Calculated properties

According to HSE06 hybrid DFT, tetragonal MgLu$_2$SiO$_6$ (space group I4/m) has a calculated E$_g$^dir of 5.725 eV and a m$_h$* (harmonic average over directions) of 1.989 m_e.
According to BEEF-vdW, monoclinic InGeSb (space group Cm) has a formation energy from the elements of 0.19 eV per atom.
At the r2SCAN meta-GGA level, Ag2Sb2SeS5 (space group Cm) (remark: doubtful: the cell and its end members may not have kept one structure) shows an E$_{mix}$ (ref. AgSbSe$_3$ and AgSbS$_3$, both Cmcm) of 3.747 meV/atom.
At the PET-OMAD-S+D3(BJ) (machine-learned potential) level, Au2ZnSiS4 (space group Pmn21) (-3.6% biaxial strain in the (001) plane, other dimensions held) shows a frequency of the lowest Γ-point optical mode (negative values denote imaginary frequencies) of 28.28 cm⁻¹.
According to HSEsol, tetragonal YHf$_2$Rh$_3$ (space group P4/mmm) has a bulk modulus of 161 GPa.
At the r2SCAN meta-GGA level, rhombohedral Rb$_5$CuSbAs (space group R3m) shows a frequency of the lowest Γ-point optical mode (negative values denote imaginary frequencies) of 36.94 cm⁻¹.
At the GGA-PBEsol level, rhombohedral Cd$_2$Be$_2$S$_3$Se (space group R3m) shows a total (electronic + ionic) dielectric constant of 9.3.
According to r2SCAN meta-GGA, monoclinic YAgSe$_2$ (space group C2/m) (-0.5% (010) biaxial strain) has a maximum first-shell Y–neighbour separation r$_{max}$ of 2.882 Å and a perpendicular strain ε$_⊥$ along the (010) normal of 0.345 %.
According to PBEsol+SOC, BaMgTl3 (space group I-4m2) has a density of electronic states g(E) within roughly 0.2 eV on either side of the Fermi level of 0.358 states/eV per atom.
According to HSE06 hybrid DFT, cubic Rh$_3$Ir (space group Pm$\bar{3}$m) (uniaxial strain ∥ [001]: -1.5%) has an average volume per atom of 13.5 Å³/atom.
According to r2SCAN meta-GGA, BaInGa2Ge (space group Imm2) has a dimensionless electron–phonon coupling λ$_{el}$-ph of 0.440 and an electronic MFP λ$_e$ (T = 300 K) of 8.617 nm.
According to BLYP, monoclinic BaSrCdB$_2$O$_6$ (space group Cm) has a direction-averaged optical dielectric constant of 3.404 and a direction-averaged n(0) of 1.845.
Experimentally, NbN (hexagonal epsilon-NbN, P63/mmc) has a shear modulus of 200.5 GPa (ceramic, 300 K, ultrasonic interferometry). Experimentally, NbN (hexagonal) has a Young's modulus of 480 GPa. At the GGA-PBEsol level, WC-type NbN (space group P-6m2) shows a density of electronic states g(E) within roughly 0.2 eV on either side of the Fermi level of 0.125 states/eV per atom, a polycrystalline shear modulus in the Voigt-Reuss-Hill approximation of 228.9 GPa, an E$_{Hill}$ of 560.5 GPa, a c$_{11}$ of 605.4 GPa, a c$_{12}$ of 221.3 GPa and a c$_{13}$ of 148.5 GPa.
At the HSE06 hybrid DFT level, monoclinic Mg$_2$CoZn$_2$Hg (space group C2/m) shows a frequency of the lowest Γ-point optical mode (negative values denote imaginary frequencies) of 52.85 cm⁻¹.
According to PET-OMat-S (machine-learned potential), TiIrCuAl6 (space group P4mm) has a polycrystalline shear modulus in the Voigt-Reuss-Hill approximation of 47.14 GPa, an E$_{Hill}$ of 121.7 GPa, a c$_{11}$ of 182.4 GPa, a c$_{12}$ of 22.86 GPa, a c$_{13}$ of 76.28 GPa and a c$_{33}$ of 159.1 GPa.
At the GGA-PBEsol level, PbSO (space group P21212) shows a formation energy from the elements of -0.52 eV per atom.